Calculated properties

[LDA] Pt3S3Te2Se, ultrathin sheet, +2% biaxial strain in its plane (remark: doubtful): electron affinity = 4.18 eV
[PBEsol] Sn3GeSi2N8 [Pm] (remark: doubtful): formation enthalpy = -0.19 eV atom⁻¹
[PBEsol] AgZn2GaO4 [P2/m]: atomic volume = 11.3 Å3/atom
[PET-OMAD-S (machine-learned potential)] Pb2SO5 [C2/m], -1% biaxial strain in the (001) plane: E_strained − E_unstrained = 0.875 meV/atom, average in-plane stress (σxx + σyy)/2 (tensile > 0) = -0.937 GPa
[PET-MAD-S 1.6 (machine-learned potential)] CdZnS2 [Pmc21]: shear modulus (VRH average) = 22.30 GPa, Young's modulus (Voigt–Reuss–Hill average) = 60.23 GPa, Hill-averaged Poisson ratio = 0.351, polycrystalline longitudinal sound velocity = 4.639 km/s, S-wave velocity of the polycrystalline material = 2.225 km/s, Debye temperature derived from elastic moduli = 264.6 K
[r2SCAN+rVV10] BeGeS3 [R3m]: theoretical bandgap = 0.94 eV
[EAM (force field)] MoSi2-type Ni2Ta, +2.25% biaxial strain in the (100) plane (remark: without LO-TO splitting): maximum zone-center phonon frequency (no LO-TO splitting) = 260 cm-1
[rSCAN] γ-Si3N4 (remark: doubtful: it includes the strain energy of another functional's geometry): formation enthalpy = -1.08 eV atom⁻¹; vs lab value: formation enthalpy -776 kJ/mol, or -1.149 eV/atom (powder, oxide melt drop solution calorimetry)
[GW (G₀W₀@PBEsol)] rock-salt PbTe [Fm-3m]: theoretical bandgap = 1.05 eV; vs lab value: band gap 0.29 eV (bulk)
[vdW-DF-C09] TlRbH2 [P4/mmm]: atomic volume = 20.1 Å3/atom
[GW (G₀W₀@PBE)] cubic perovskite KPbBr3 [Pm-3m]: theoretical bandgap = 2.47 eV
[HSE06@PBE] wurtzite BN, -0.8% biaxial strain in the (10-10) plane: theoretical Eg^dir = 9.999 eV; vs lab value: BN (hexagonal (layered), P63/mmc): smallest direct gap 6.42 eV (film, 300 K, photocurrent excitation spectroscopy)
[GFN1-xTB (tight binding)] cubic ordered Sn0.625Ge0.375 [P-43m, cubic], +2.4% biaxial strain in the (001) plane: atomic volume = 30.1 Å3/atom
[PBE+D3(BJ)] hexagonal SiP2O7 [P63/m, hexagonal], started as P63/m: theoretical bandgap = 5.72 eV
[PET-MAD-S 1.6 (machine-learned potential)] rhombohedral ordered Cd0.2Mg0.8S0.6Se0.4 [R3m, rhombohedral]: lowest zone-center optical phonon frequency (negative if imaginary) = 38.20 cm-1
[PBEsol] rhombohedral Ta3Hf2C5 [R-3m, rhombohedral], -2% biaxial strain in the (0001) plane: a-axis lattice constant = 3.117 Å, lattice constant c = 39.55 Å, ρ = 14.37 g/cm^3, average distance from each atom to its closest neighbor = 2.219 Å, shortest Ta–neighbor distance in the first coordination shell = 2.208 Å, maximum first-shell Ta–neighbour separation r_max = 2.210 Å
[revTPSS] tetragonal Al2BiLaO6 [P42/mcm, tetragonal] (remark: doubtful: it includes the strain energy of another functional's geometry): energy difference ΔE with respect to the I-42m ordered configuration = 2.721 meV/atom
[PBE] hexagonal Ru3VB4 [P63/m, hexagonal]: formation enthalpy = -0.26 eV atom⁻¹
[PBEsol+D3(BJ)] SrGa2As2 [P21/c], -3% biaxial strain in the (001) plane (remark: doubtful: the k-points may have missed a band edge, or a crossing of bands): harmonic average of the effective mass of holes over crystal directions = 0.712 m₀
[PBE] TaVO5 [Cmcm]: theoretical bandgap = 0.92 eV
[PBEsol+SOC] α-Bi2Mg3 [P-3m1, trigonal]: second-order elastic constant C44 = 15.63 GPa, Hill-averaged Poisson ratio = 0.338, polycrystalline longitudinal sound velocity = 3.073 km/s, S-wave velocity of the polycrystalline material = 1.519 km/s, Debye temperature derived from elastic moduli = 167.7 K; vs lab value: longitudinal speed of sound 3.12 km/s (polycrystal, resonant ultrasound spectroscopy), transverse speed of sound 1.522 km/s (polycrystal, resonant ultrasound spectroscopy), Debye temperature 175 K (single crystal, calorimetric, T^3 term of low-temperature heat capacity)
[LDA] orthorhombic FeSbAs [Pmn21, orthorhombic], +1% biaxial strain in the (001) plane: theoretical bandgap = 0.00 eV
[MACE-MPA-0 (machine-learned potential)] BaFe2HfO6 [P4/mmm]: atomic volume = 12.0 Å3/atom
[PBEsol] orthorhombic NbAlO4 [Imm2, orthorhombic]: formation enthalpy = -2.80 eV atom⁻¹
[PET-OMat-S (machine-learned potential)] monoclinic Ti3NbO8 [C2/m, monoclinic], +2.4% biaxial strain in the (001) plane: E_strained − E_unstrained = 10.95 meV/atom, average in-plane stress (σxx + σyy)/2 (tensile > 0) = 6.677 GPa
[PBEsol+D3(BJ)] α-As (remark: doubtful: it relaxed to a cell whose proportions differ from the given one's by over 8%): atomic volume = 19.8 Å3/atom; vs lab value: volume 21.53 Å³/atom (diffraction)
[LDA] trigonal NiCoFe [P3m1, trigonal]: net spin moment = 1.40 Bohr magnetons per atom; vs lab value: Fe0.3333Co0.3333Ni0.3333 (alloy, Fm-3m): saturation moment per atom 1.7 μB (5 K, SQUID magnetometry)
[PBE0] hexagonal TiSrO3 [P63/mmc, hexagonal]: theoretical bandgap = 4.02 eV; vs lab value: TiSrO3 (Pm-3m): band gap 3.2 eV (bulk)
[PBE] orthorhombic WTaC2 [Imma, orthorhombic]: atomic volume = 10.9 Å3/atom
[PBE] Lu2GaAlO6 [Cm] (remark: doubtful: it includes the strain energy of another functional's geometry): formation enthalpy = -2.87 eV atom⁻¹
[SevenNet-l3i5 (machine-learned potential)] monoclinic GaScO3 [C2/m, monoclinic] (remark: without LO-TO splitting): maximum zone-center phonon frequency (no LO-TO splitting) = 692 cm-1
[PBE] monoclinic ordered Ta0.25Nb0.75C [C2/m, monoclinic]: DOS within ~0.2 eV of EF = 0.362 states/eV per atom